Pt2S3 (R-3m), neutral S vacancy (site 1 of 3), 30-atom cell, S-rich by rVV10 → defect formation energy 2.05 eV
Al7P4As3 (R3) by r2SCAN → lattice constant a 10.41 Å, lattice constant c 9.633 Å
SrRuIr2Ga4 (R-3m), Ca substituting for Sr, 1 in 4 by SevenNet-0 (machine-learned potential) → substitution energy -0.11 eV
BaCu2GeS4 (P3121), neutral Cu vacancy, 24-atom cell, from the pure elements by r2SCAN → defect formation energy 0.84 eV
Ta2WCu, film with its surfaces parallel to the (110) planes, approximately 9 Å thick, with Ag on the outermost Cu sites by r2SCAN → work function 4.94 eV
SrCa2YSe4 (No. 10) by r2SCAN → lattice constant a 7.282 Å, lattice constant b 4.194 Å, lattice constant c 7.326 Å
SrCa2LaRu (No. 123), La_Ru^{×} defect, relative to the pure elements, supercell of 30 atoms by HSE06 (remark: doubtful: it includes the strain energy of another functional's geometry) → defect formation energy 1.85 eV
(110)-oriented Hf3Ni2Si4 surface (No. 12), 10.7 Å slab by PBEsol → density of states within about 0.2 eV of the Fermi level 0.379 states/eV per atom
Rb2CuVS4 (No. 70), Mo_V defect, sublattice concentration 1/4 by PBEsol+DMFT → largest lasting moment of a d shell in the paramagnet 0.801 μB, largest instantaneous moment of a d shell 1.819 μB
BaLaPt8B2 (No. 191), B_Pt^{×} defect (6-fold site), relative to the pure elements, supercell of 36 atoms by PBEsol → defect formation energy 1.75 eV
cubic perovskite BaNbO3 (No. 221), Rb_Ba defect, sublattice concentration 1/8 by r2SCAN (remark: doubtful) → substitution energy 1.28 eV
PdSe2 (No. 205), Sb_Pd defect, sublattice concentration 1/8 by PET-OMAD-S (machine-learned potential) → substitution energy 1.20 eV
cubic Laves phase EuPt2 by MACE-MPA-0 (machine-learned potential) → volume 19.8 Å³ per atom [expt.: volume 19.25 Å³/atom (diffraction)]
MnPtS2O8 (C2/m) by HSEsol → largest spin moment on one atom 4.560 μB
Pb4SnSeTe4 (R-3m), In substituting for Sn, 1 in 4 by optPBE-vdW (remark: doubtful: it includes the strain energy of another functional's geometry) → substitution energy 0.27 eV
(010)-oriented Sr2ZnGa2 surface (No. 12), 7.1 Å slab by r2SCAN → surface energy 0.82 J/m²
Cu2Bi2O2SSe (P4mm), sheet, 1 layer by r2SCAN+D3(BJ) → energy of formation -0.53 eV per atom
Nb8ReN9 (Cm), close pair by r2SCAN → density of states within about 0.4 eV of the Fermi level 0.261 states/eV per atom
Ti2MnTe6, Cl_Te defect (next to 2 Mn and 1 Ti) in a sheet, sublattice concentration 1/18 by HSE06 → density of states within about 0.4 eV of the Fermi level 0.184 states/eV per atom, spin polarisation near the Fermi level 36.48 %, net spin moment of the cell 11.73 μB, largest spin moment on one atom 4.270 μB
Pd2CuIn (No. 139), Cu_In^{×} defect, relative to the pure elements, supercell of 32 atoms by HSE06 (remark: doubtful: it includes the strain energy of another functional's geometry) → defect formation energy 1.37 eV
Fe2Ir5Ni2, (001) film, about 11 Å thick (on the ordered crystal's own axes) by rev-vdW-DF2 (remark: not the ground state) → net moment 0.62 μB per atom
TaSn3S7Se (No. 156), Vac_S^{×} defect (site 5 of 7), calculated in a cell of 36 atoms by rev-vdW-DF2 → density of states within about 0.4 eV of the Fermi level 0.181 states/eV per atom
L10 AuCu (P4/mmm), (101) surface, 11.1 Å film by PBEsol → density of states within about 0.2 eV of the Fermi level 0.316 states/eV per atom
Ca3UO6 (No. 148) by CAM-B3LYP → computed widest gap near the Fermi level 7.561 eV, computed gap between filled and empty levels 7.561 eV
Ta2V2CrRh (Pm) by OFR2 (remark: doubtful: it includes the strain energy of another functional's geometry) → energy of mixing from V4CrRh and Ta4CrRh in the Cmmm structure 29.65 meV/atom
SrSn2Ge2, film with its surfaces parallel to the (11-20) planes, about 10 Å thick, orientation given in the ordered crystal's axes, with aluminum in place of the outermost tin by PBEsol → work function 3.42 eV
MnP-type PdSi (Pnma), Ni substituting for Pd, 1 in 16 by HSE06 → density of states within about 0.4 eV of the Fermi level 0.226 states/eV per atom
BaSn5Te6 (C2/m), (010) surface, 13.6 Å film by r2SCAN → surface energy 0.26 J/m²
CsRbTeSe (No. 156), As_Te defect, sublattice concentration 1/9 by PBEsol → substitution energy 1.55 eV
Hf4ZrSe6Te4 (No. 156), Vac_Te^{×} defect (site 3 of 4), calculated in a cell of 45 atoms by HSE06+D3(BJ) → density of states within about 0.4 eV of the Fermi level 0.212 states/eV per atom
(001)-oriented PtPd2Cu surface (No. 63), 7.6 Å slab by r2SCAN → surface energy 1.79 J/m²
Sr4PbO6 (No. 167) by HSE06 → onset of strong absorption (10 per μm) 4.290 eV, reflectance at 589 nm 10.88 %, refractive index at 589 nm 1.985, extinction coefficient at 589 nm 0.000, refractive index at 193 nm 2.322, extinction coefficient at 193 nm 0.249